{"formula": "MgTi3O6", "case": "(11-20) film, about 8 Å thick (on the ordered crystal's own axes), with Se for the outermost O", "xc": "HISS", "electron affinity [eV]": 4.74}
{"formula": "Ru3Rh2CoAl6", "sg": "C2/m", "case": "Pt substituting for Ru (site 1 of 2), 1 in 6", "xc": "SOGGA", "remark": "doubtful: it includes the strain energy of another functional's geometry", "substitution energy E_sub [eV]": -1.17}
{"formula": "Y2SiSe", "sg": "No. 141", "xc": "DFT-PBEsol", "C33 [GPa]": 179.2, "C44 [GPa]": 30.93, "Voigt-Reuss-Hill Poisson ratio ν_VRH": 0.240, "longitudinal wave velocity of the polycrystalline aggregate [km/s]": 5.308, "aggregate shear-wave velocity V_S [km/s]": 3.104, "Debye temperature from elastic constants [K]": 357.3}
{"formula": "BaSrTiSe4", "sg": "P21/m", "case": "Al substituting for Ti, 1 in 4", "xc": "DFT-PBEsol", "remark": "doubtful", "substitution energy E_sub [eV]": 1.38}
{"formula": "2H-molybdenum ditelluride", "case": "potassium dopant on a molybdenum site (K_Mo), 1 in 8", "xc": "r2SCAN+rVV10", "substitution energy E_sub [eV]": 3.70}
{"formula": "PtAg2Cu3", "sg": "No. 8", "xc": "DFT (r2SCAN)", "density of states within about 0.4 eV of the Fermi energy [states/eV per atom]": 0.303}
{"formula": "La5AgSn2", "sg": "No. 139", "case": "neutral lanthanum on the silver site (La_Ag), 32-atom cell", "xc": "HISS", "density of states within about 0.4 eV of the Fermi energy [states/eV per atom]": 0.826}
{"formula": "CaEuFe4Si4", "sg": "No. 65", "xc": "PBEsol+U+SOC", "density of states within about 0.4 eV of the Fermi energy [states/eV per atom]": 1.031, "maximum spin magnetic moment on a single atom [μ_B]": 6.586, "maximum absolute m_orb over all atomic sites [μ_B]": 0.148}
{"formula": "ZrTi2Al5", "sg": "I4/mmm", "case": "Ge substituting for Al (next to 8 Al and 4 Zr), 1 in 25", "xc": "vdW-DF-C09", "density of states within about 0.4 eV of the Fermi energy [states/eV per atom]": 0.524}
{"formula": "HfNi2As2(11-20) surface", "sg": "No. 164", "case": "3.9 Å film", "xc": "DFT-PBEsol", "vacuum work function [eV]": 4.65}
{"formula": "MgCd6ZnS8", "sg": "P-42m", "case": "neutral Mg-on-Cd antisite (site 1 of 3), 32-atom cell, from the pure elements", "xc": "DFT-PBEsol", "E_form [eV]": -1.57}
{"formula": "InSbTe4(010) surface", "sg": "No. 12", "case": "8.6 Å film", "xc": "DFT (r2SCAN)", "calculated energy gap [eV]": 0.00}
{"formula": "InGaAlAs3", "sg": "P3m1", "case": "(11-20) surface, 4.1 Å film", "xc": "SCAN", "electron affinity [eV]": 3.59}
{"formula": "CaPtAl", "sg": "No. 57", "case": "neutral platinum on the calcium site (Pt_Ca), 24-atom cell, from the pure elements", "xc": "DFT (r2SCAN)", "E_form [eV]": 1.05}
{"formula": "Ba2SrSi3O9", "sg": "No. 166", "xc": "r2SCANh", "remark": "doubtful: it includes the strain energy of another functional's geometry", "enthalpy of mixing ΔH_mix from the R-3m end members BaSiO3 and SrSiO3 [meV per atom]": 12.62}
{"formula": "CaLa2Cu4Si4", "sg": "No. 71", "case": "neutral copper on the silicon site (Cu_Si) (3-fold site), 33-atom cell", "xc": "DFT (r2SCAN)", "average nearest-neighbor outward relaxation at the defect site [Å]": 0.058, "max. displacement of host atoms [Å]": 0.086}
{"formula": "Al8NP7", "sg": "No. 115", "case": "neutral phosphorus interstitial (P_i), 64-atom cell", "xc": "DFT (LDA)", "calculated widest band gap in the vicinity of the Fermi level [eV]": 0.785, "calculated electronic gap between occupied and empty levels [eV]": 0.000}
{"formula": "Nb2MnSi2", "sg": "P4/mbm", "case": "Sb substituting for Si, 1 in 12", "xc": "PET-OMat-S (machine-learned potential)", "remark": "not the ground state; doubtful: the cell isn't fully relaxed", "substitution energy E_sub [eV]": 2.36}
{"formula": "TiRh5(100) surface", "sg": "No. 65", "case": "7.6 Å film", "xc": "r2SCAN+D3(BJ)", "calculated energy gap [eV]": 0.00}
{"formula": "HfPt6Al", "sg": "No. 123", "xc": "TM", "calculated energy gap [eV]": 0.00}
{"formula": "HfTi2Ga2", "sg": "No. 127", "xc": "r2SCAN+SOC", "density of states within about 0.4 eV of the Fermi energy [states/eV per atom]": 0.920}
{"formula": "CsGaS3", "sg": "No. 14", "case": "indium dopant on a gallium site (In_Ga), 1 in 8", "xc": "DD-PBE0", "calculated widest band gap in the vicinity of the Fermi level [eV]": 4.520, "calculated electronic gap between occupied and empty levels [eV]": 4.520, "lab value": "undoped CsGaS3 (P21/c): band gap 2.78 eV (powder, optical absorption edge)"}
{"formula": "lead(II,IV) oxide", "sg": "No. 55", "case": "germanium dopant on a lead site (Ge_Pb) (site 2 of 2), 1 in 12", "xc": "mTASK", "calculated widest band gap in the vicinity of the Fermi level [eV]": 1.728, "calculated electronic gap between occupied and empty levels [eV]": 1.728, "lab value": "undoped Pb3O4 (P42/mbc): band gap 2.1 eV (diffuse reflectance spectroscopy)"}
{"formula": "VRuCoSi3", "sg": "No. 160", "case": "neutral vanadium interstitial, 24-atom cell", "xc": "DFT-PBEsol", "density of states within about 0.4 eV of the Fermi energy [states/eV per atom]": 0.505}